- SrZrO$_3$ (strontium zirconium oxide) (Imma): HSE06 theoretical lowest direct band-gap energy E$_{dir}$ 5.254 eV
- Mo2 S3 Se1 (P3m1), -2% uniaxial deformation along [0001]: PBE0@PBE theoretical lowest direct band-gap energy E$_{dir}$ 2.444 eV
- As2 Cl12 Cs4 Mg1 (R$\bar{3}$m): HSE06@PBE theoretical lowest direct band-gap energy E$_{dir}$ 4.163 eV
- Bi2 Se1 Te1 (P3m1), (0001) biaxial strain, ε$_∥$ = +2%, ε$_⊥$ = 0: HSE06@PBE (remark: doubtful: the step to a band edge, which was taken from another method's bands, may not hold here) theoretical lowest direct band-gap energy E$_{dir}$ 0.421 eV
- Al5 Ga1 N6 (P3m1): HSE06@PBE theoretical lowest direct band-gap energy E$_{dir}$ 4.834 eV
- Hf1 O10 Zr4 (Immm): r2SCAN theoretical lowest direct band-gap energy E$_{dir}$ 4.027 eV
- Ga2 Se1 Te1 (R3m), -2% (0001) biaxial strain: HSE06@PBE theoretical lowest direct band-gap energy E$_{dir}$ 1.202 eV [experimental value: GaTe0.5Se0.5 (alloy, monoclinic, C2/m): band gap 1.8 eV (nanostructure, photoluminescence)]
- NaCuI2O6 (Pc): PBE+rVV10L theoretical lowest direct band-gap energy E$_{dir}$ 1.187 eV
- Rb2Te (P63/mmc), on the lattice of K2Te: PBEsol theoretical lowest direct band-gap energy E$_{dir}$ 1.839 eV
- W3MoO12 (P4): HSE06@PBE theoretical lowest direct band-gap energy E$_{dir}$ 2.054 eV
- C1 Na2 S1 Zn2 (P4mm): LAK theoretical lowest direct band-gap energy E$_{dir}$ 1.543 eV
- Cd8 S3 Te5 (P3m1), uniaxial ε_[0001] = +2%, ε$_⊥$ = 0: SCAN theoretical lowest direct band-gap energy E$_{dir}$ 0.275 eV
- vacancy-ordered double perovskite potassium bromoplatinate: PBE0@PBE theoretical lowest direct band-gap energy E$_{dir}$ 2.807 eV
- Al3 As1 P1 Sb1 (P3m1), -2% uniaxial deformation along [11$\bar{2}$0]: PBE0 theoretical lowest direct band-gap energy E$_{dir}$ 1.820 eV
- In$_2$S$_3$ (indium sulphide) (R$\bar{3}$c): HSE06@PBE theoretical lowest direct band-gap energy E$_{dir}$ 1.704 eV [experimental value: In2S3 (β, I41/amd): smallest direct gap 2.03 eV (300 K, optical)]
- Mn4 Se1 Te3 (Pmm2), shear strain of +3.6% between the [100] and [001] directions: rev-vdW-DF2 theoretical lowest direct band-gap energy E$_{dir}$ 0.565 eV
- Ge1 S4 Sb2 (R3m): PBE0 (remark: doubtful: the step to a band edge, which was taken from another method's bands, may not hold here) theoretical lowest direct band-gap energy E$_{dir}$ 0.620 eV
- Al1 Ga1 In2 N4 (P3m1), +1% (0001) biaxial strain: HSE06@PBE theoretical lowest direct band-gap energy E$_{dir}$ 1.530 eV
- Cl3 Cu1 Li2 (P$\bar{3}$m1), under an applied pressure of 3 GPa: WC theoretical lowest direct band-gap energy E$_{dir}$ 3.083 eV
- Nb2O5 (Cmmm): PBEsol theoretical lowest direct band-gap energy E$_{dir}$ 2.108 eV [experimental value: Nb2O5 (orthorhombic, Pbam): band gap 3.5 eV]
- Bi2 Br3 I3, atomically thin sheet: PW91 theoretical lowest direct band-gap energy E$_{dir}$ 2.735 eV
- Ga3 In1 Te4 (P3m1), -1% uniaxial deformation along [1$\bar{1}$00]: PBE+D3(BJ) theoretical lowest direct band-gap energy E$_{dir}$ 0.351 eV
- alpha-Si3N4 (P31c), at 3 GPa: PBE theoretical lowest direct band-gap energy E$_{dir}$ 4.713 eV [experimental value: Si3N4 (P31c) at ambient pressure: optical gap 5.6 eV (powder, diffuse reflectance edge)]
- Ge1 Sb2 Se4, atomically thin sheet, ε$_{biax}$ = -0.75% in plane: HSE06@PBE theoretical lowest direct band-gap energy E$_{dir}$ 0.799 eV